Simulation summary

SCAN+rVV10 run on Rb2H2Te(010) [C2/c, No. 15], t_film = 5.9 Å finished: valence band maximum below the vacuum level = 3.40 eV
r²SCAN run on SiTe [P-3m1], sheet, 2 layers finished: electronic density of states near the Fermi level (within about 0.2 eV) = 0.114 states/eV per atom
N12 run on YIr2P2, thin film exposing the (100) face, ~8 Å thick, indexed on the ordered crystal's axes finished: workfunction = 3.94 eV
HSEsol run on CoNi5(010) [Cmmm, No. 65], t_film = 10.4 Å finished: calculated band gap = 0.00 eV
r2SCAN+D3(BJ) run on BaAg2Zn2 [I4/mmm, No. 139], Hg incorporated on the Zn sublattice, substituted fraction x = 1/10 finished: ΔE_sub = -0.45 eV
HSE run on distrontium stannate (Sr2SnO4) [P42/ncm, No. 138], Hf incorporated on the Sn sublattice, substituted fraction x = 1/4 finished: calculated largest energy gap near the Fermi level = 4.786 eV, calculated electronic gap between occupied and empty levels = 4.786 eV; vs experiment: undoped Sr2SnO4 (Cmce): optical gap 4.6 eV (roughly, at an unstated temperature, by optical absorption)
AM05 run on Co2PtNi3Al6(100) [P2/m, No. 10], t_film = 6.1 Å finished: workfunction = 4.67 eV
r²SCAN run on InGa4BAs6 [Pm, No. 6] finished: cell volume per atom = 22.0 A^3/atom